YRe2SiC [Cmcm, orthorhombic] by PET-MAD-S 1.6 (machine-learned potential) => atomic volume 15 Å³/atom
Ca2ZnO2Cl2 [I4/mmm, tetragonal] by GGA-PBEsol => atomic volume 16 Å³/atom
ordered ZrBr1.5Cl2.5 [P1, triclinic], under biaxial strain of -2% in the (001) plane by PBE+D3(BJ) => atomic volume 29 Å³/atom
Hf3Zr3CN5 [Cm, monoclinic], uniaxial [100] strain of +3% by GGA-PBE => atomic volume 12 Å³/atom
RuCoSi4 [P4/mmm, tetragonal] by GGA-PBEsol => atomic volume 14 Å³/atom
Ag3Cu3Sn2 [R-3m] by GGA-PBE => atomic volume 17 Å³/atom
Ba3CdTa2O9 [P-3m1, trigonal] by GGA-PBE => atomic volume 15 Å³/atom
NiCuAl2 [P4/mmm, tetragonal] by GGA-PBE => atomic volume 13 Å³/atom
wurtzite ZnO [P63mc], +2% uniaxial strain along [0001] by GGA-PBE => atomic volume 13 Å³/atom [expt.: unstrained ZnO (P63mc): volume = 11.90 Å³/atom (293 K, diffraction)]
Sc2ZnSiO6 [P-6m2, hexagonal] by rigid-ion Morse (force field) => atomic volume 11 Å³/atom
CaTiMoO6 [P312, trigonal] by MACE-MPA-0 (machine-learned potential) => atomic volume 13 Å³/atom
SiGe5N8 [Pm] by GGA-PBE => atomic volume 12 Å³/atom